Computed values

Q: What does HSE06 give for AgNi (Pm-3m)?
A: The calculated band gap is 0.00 eV.

Q: What does HSEsol give for Hf3ZrCN2 (I4mm) (on the lattice of Hf3NbCN2)?
A: The calculated band gap is 0.00 eV.

Experimentally, Ag3PS4 (Pmn21) has a band gap of 2.43 eV (powder, diffuse reflectance).
Q: What does EV93 give for Ag3PS4 (Pmn21)?
A: The calculated band gap is 1.63 eV.

Task: estimate the CAM-B3LYP result for InGaAl3N5 (R3m) (+3% biaxial strain in the (0001) plane) (remark: doubtful: the k-mesh, or the interpolation on it, may be too coarse).
Answer: calculated band gap 6.26 eV

Task: estimate the HISS result for PNO2F6 (C2/m) (at 1 GPa).
Answer: calculated band gap 7.00 eV

Task: estimate the HISS result for CeSnO4 (P4/nmm) (2 + 2 superlattice).
Answer: calculated band gap 3.10 eV

Task: estimate the SOGGA11-X result for HfPbGe2O8 (C2/m) (on the lattice of HfSnGe2O8).
Answer: calculated band gap 5.26 eV

Task: estimate the WC result for Au2CrO2 (P-3m1) (+1% biaxial strain in the (0001) plane, other dimensions held).
Answer: calculated band gap 0.00 eV

Task: estimate the rev-vdW-DF2 result for Ti4PdPt3Ge4 (P-43m).
Answer: calculated band gap 0.91 eV

Task: estimate the HSE06 result for Y2ScAg3O6 (C2/m).
Answer: calculated band gap 3.72 eV

Measurements on Si0.8Ge0.2 (alloy, amorphous) find an optical gap of 1.62 eV (film, hydrogenated (a-Si1-xGex:H), glow discharge).
Q: What does GW (G₀W₀@r2SCAN) give for GeSi4 (C2/m)?
A: The calculated band gap is 1.09 eV.

Task: estimate the HSE12+SOC result for Mg2NiGa3 (Pmm2) (on the lattice of Mg2PdGa3).
Answer: calculated band gap 0.00 eV

In experiments on unstrained Ag (Fm-3m), the band gap is 0 eV (a metal, no gap).
Q: What does HSEsol give for Ag (Fm-3m) (-1.5% biaxial strain in the (111) plane)?
A: The calculated band gap is 0.00 eV.

Task: estimate the SCAN result for ZrAgAl2 (P4/mmm).
Answer: calculated band gap 0.00 eV

In the lab, unstrained Li2O (Fm-3m) shows a band gap of 8.0 eV.
Q: What does HSE06 give for Li2O (Fm-3m) (+6.75% shear strain between [001] and [110])?
A: The calculated band gap is 6.57 eV.

Task: estimate the DSH result for Ca2SnSe3 (P-3m1).
Answer: calculated band gap 2.09 eV